Simulation summary

| Compound | Symmetry | System | Theory | Remark | Result | experiment |
|---|---|---|---|---|---|---|
| Cs2TaCl6 | Fm-3m, cubic | - | RPBE | - | B_0 9 GPa | - |
| YSc2InAs4 | I4/mmm, tetragonal | - | PET-MAD-S 1.6 (machine-learned potential) | - | B_0 76 GPa | - |
| BaSrTi2O6 | P4/mmm, tetragonal | on the lattice of BaSrHf2O6 | GGA-PBEsol | - | calculated minimum vertical band gap 1.704 eV | BaSrTi2O6 (alloy, Pm-3m): smallest direct gap = 3.96 eV (film, optical transmittance) |
| BiSbS3 | - | 2D sheet, +1.6% biaxial strain in its plane | DFT-LDA | doubtful | electron affinity χ 5.72 eV | - |
| ZrSnS4 | - | 2D sheet | HSE06 hybrid DFT | - | calculated VBM–CBM gap 1.17 eV | - |
| HfTiNb2N4 | P2/m, monoclinic | -1.5% biaxial strain in the (001) plane | GGA-PBE | - | atomic volume 10.6 Å^3/atom | - |
| AgGaTe2 | Ama2 | - | PBE+D4 | - | D(E) averaged from about 0.4 eV below to about 0.4 eV above E_F 0.162 states/eV per atom | - |
| Al4ZrC4 | P-3m1, trigonal | +1.5% shear strain between [11-20] and [0001] | r2SCAN meta-GGA | - | calculated VBM–CBM gap 0.00 eV | - |